Calculated properties

formula & space group & system & measured & functional & remark & result \\
\hline
MoTe$_2$ & P2$_1$/m & two-dimensional crystal, 2 layers thick & MoTe2 (1T' (monoclinic), P21/m): work function = 4.5 eV (film, UPS) & r2SCAN+D3(BJ) & - & WF 4.68 eV \\
In$_2$BiGaO$_6$ & R3 & - & - & SevenNet-0 (machine-learned potential) & - & K$_0$ 129 GPa \\
hexagonal CdSe & - & (10-10) face, 11.4 Å thin film & CdSe (P63mc): electron affinity = 4.95 eV (approximate value) & DFT-PBE & - & electron affinity (EA) 4.57 eV \\
ScCoTeSe & P3m1 & (11-20) face, 7.4 Å thin film & - & BLYP & - & near-Fermi-level density of states (DOS, window half-width ≈ 0.2 eV) 1.120 states/eV per atom \\
BaS2 & C2/c & neutral Li interstitial, 24-atom cell, Ba-rich & - & DFT-PBEsol & doubtful: it includes the strain energy of another functional's geometry & E$_f$ -0.91 eV \\
Ti$_4$AlCN$_2$ & P3m1 & - & - & DFT-PBEsol & - & E$_f$ -1.39 eV per atom \\
In$_5$GaAl$_2$P$_6$Sb$_2$ & Pm & - & - & DFT-PBEsol & - & mean In–neighbor distance (4 nearest neighbors) 2.610 Å; mean Ga–neighbor distance (4 nearest neighbors) 2.488 Å \\
In4Ga3As7 & Cm & neutral As vacancy (site 4 of 7), 42-atom cell, from the pure elements & - & DFT-PBEsol & doubtful & E$_f$ 2.63 eV \\